First-principles data

PET-OMAD-S (machine-learned potential) gives TiNbC2 (space group P4/mmm) a shear modulus (Hill average) of 159.5 GPa, a Young's modulus (Hill average) of 396.2 GPa, a highest zone-centre vibration of the computed cell of 618.5 cm⁻¹, an energy of mixing from TiC and NbC in the Fm-3m structure of -39.76 meV/atom, a Poisson's ratio (Hill average) of 0.242 and a longitudinal speed of sound in a polycrystal of 8.480 km/s. PBEsol predicts that LiZnN (space group F-43m) (at 5 GPa) has a volume of 9.2 Å³ per atom. In the lab, LiZnN (F-43m) at ambient pressure shows a volume of 9.67 Å³/atom (diffraction).